umangite (Cu<sub>3</sub>Se<sub>2</sub>), (1 0 0) surface plane, t<sub>film</sub> = 9.4 Å; PBE; computed electronic band gap: 0.00 eV
silicon disulfide, thin film exposing the (110) face, roughly 10 Å in thickness, outermost S sites occupied by O; PBE; computed electronic band gap: 3.08 eV
L12 NiPt<sub>3</sub>; LDA (remark: not the ground state); computed electronic band gap: 0.00 eV
Al1 Cu2 Ga1 O4 [#58]; HSE06; computed electronic band gap: 2.79 eV [measured: CuAl0.5Ga0.5O2 (alloy, R-3m): band gap = 2.84 eV (optical absorption)]
Ca1 S4 Sn3 [#221]; LDA; computed electronic band gap: 0.00 eV
Hf1 S4 Zr1, two-dimensional crystal; GLLB-SC; computed electronic band gap: 2.21 eV
Ga1 In1 Mg1 O4 [#160]; HSE06@PBE; computed electronic band gap: 3.61 eV
rutile germanium dioxide [#136], (1 0 0) surface plane, t<sub>film</sub> = 4.4 Å; PBEsol; computed electronic band gap: 2.55 eV [measured: bulk GeO2 (rutile, P42/mnm): optical gap = 5.35 eV (direct-allowed transition)]